Computed values

Within r2SCAN meta-GGA, tetragonal Sr2CoOsO6 is found to have a volume of 12 Å³ per atom.
NaGaH4 (P6222, no. 180) was studied in r2SCAN meta-GGA, where its volume equals 15 Å³ per atom. When NaGaH4 (Cmcm) is measured, the volume is 13.32 Å³/atom (diffraction).
VO2 (Cm, no. 8) was studied in r2SCAN+U, where its volume equals 10 Å³ per atom. When VO2 (P21/c) is measured, the volume is 9.84 Å³/atom (diffraction).
Within HSEsol, Cs2SnF6 (P-62m, no. 189) is found to have a volume of 16 Å³ per atom.
Li3B2I (P63/mmc, no. 194) was studied in r2SCAN meta-GGA, where its volume equals 22 Å³ per atom.
RaBaSe2 (R-3m, no. 166) was studied in r2SCANh, where its volume equals 38 Å³ per atom.
Within r2SCAN+rVV10, Mg2SeS (R-3m, no. 166) is found to have a volume of 19 Å³ per atom.
Ba2IrAuGe2 (P21) was studied in DFT (PBE), where its volume equals 27 Å³ per atom.